First-principles data

r2SCAN meta-GGA gives NbTaHfC₃ (P3m1) a unit-cell parameter a of 3.202 angstrom and a c-axis lattice parameter of 7.821 angstrom.
PBE+D3(BJ) gives Bi_{Se} (site 1 of 2) in ordered In₀.₇₅Ga₀.₂₅Se₀.₅S₀.₅ (R3m) (1 in 8) a unit-cell parameter a of 3.874 angstrom, a c-axis lattice parameter of 49.52 angstrom, a ⟨d⟩ from the doped site to its 3 NNs of 2.919 angstrom and a volumetric strain based on volume per atom of 1.565 %.
As measured, CaSi (Cmcm) has a = 4.59, b = 10.795, c = 3.91 Å (diffraction, on the paper's own axes) and a density of 2.39 g/cm³. DFT (PBEsol) gives CrB-type CaSi a unit-cell parameter a of 4.483 angstrom, a b-axis length of 10.66 angstrom, a c-axis lattice parameter of 3.864 angstrom, a crystallographic density Dx of 2.453 g/cc, a mean nearest-neighbour (NN) spacing of 2.741 angstrom and a minimum atomic pair distance r_min of 2.431 angstrom.
r2SCAN meta-GGA predicts that Pd2Ni2SiGe3 (Pm) has a unit-cell parameter a of 5.500 angstrom, a b-axis length of 3.468 angstrom and a c-axis lattice parameter of 6.050 angstrom.